Crystal  Space group  Method  Formation energy [eV/atom]  experimental value
monoclinic GaCl3  C2/m  revPBE+D3  -1.21  formation enthalpy -525 kJ/mol (298 K, thermochemical tables)
rock-salt PrAs  -  AM05  -1.49  formation enthalpy -73.4 kcal/mol (NaCl structure)